Calculated properties

GeTa2O6 (space group Cc) by an optimally tuned hybrid (PBE-based) => optimally tuned short-range exact-exchange fraction 30.8 %, spread of the WF selected for tuning 3.10 Å²
Tl16La7UCl40 (space group Cm) by r²SCAN+rVV10 (remark: the magnetic order is undecided) => max. atomic moment 2.69 μB, saturation magnetisation μ_0M_s 0.02 T, energy change from FM to the most stable non-FM ordering 0.0 meV per magnetic atom
CaMg2N2 (space group P-3m1) by HSE06 => calculated lowest direct bandgap 3.30 eV [measured: band gap = 3.2 eV (trigonal P-3m1, powder, 300 K, diffuse reflectance)]
LiRh2Al (space group Fm-3m) by r2SCAN => net spin moment 0.00 μB/atom
Na2HgTe (space group Fm-3m), (2 1 0) surface plane by r²SCAN+rVV10 => surface energy per unit area 0.40 J/m2
SrCa2Be2ZnSi3 (space group Cmcm) by LDA => density 3.20 g/cm3, decomposition energy (negative if stable) 55 meV atom⁻¹, density of states at the Fermi energy 0.27 per eV per atom
Sc4Mg2HfTaAs8 (space group Cmmm), (1 0 1) surface plane by r2SCAN => surface energy per unit area 0.62 J/m2
Ca2Mo3O8 (space group R-3m) by HSE06 => calculated bandgap 2.16 eV
Co3NiSi4 (space group R3), dilute solid solution of arsenic by r2SCAN => solution energy of As relative to its pure element 1.52 eV, solution enthalpy ΔH_sol of As at the solid solubility limit 1.69 eV, V(cell with one As solute) − V(pristine cell) 3.7 Å³, solution enthalpy difference (at saturation minus from the element) 0.17 eV
AlB2-type NbB2 (space group P6/mmm), interstitial O (O_i) by r2SCAN => ΔM_tot of the cell on adding one O atom 0.00 μB
Sc5Ir3 (space group P63/mcm), (0001) surface by r2SCAN => CH4 adsorption energy ΔE_ads in the molecular state from r2SCAN -0.25 eV
ZrVSi (space group I4/mmm) by r2SCAN => calculated bandgap 0.00 eV